DFT results

cubic SrVO3, biaxial ε∥ = -0.5%, (110) plane
functional: PET-OMat-S (machine-learned potential)
energy relative to the unstrained cell: 0.557 meV/atom
mean in-plane stress, positive in tension: -1.510 GPa

In2ScLaO6 (P-6m2)
functional: PBE
remark: doubtful
hole mass (harmonic mean over directions): 1.454 m_e

ZrCl4 (P2/c)
functional: MACE-MPA-0+D3(BJ) (machine-learned potential)
volume: 28.4 Å³/atom
observed: volume = 27.82 Å³/atom (diffraction)

RbZn2BO3Br2 (R32)
functional: PBE
formation energy: -1.79 eV/atom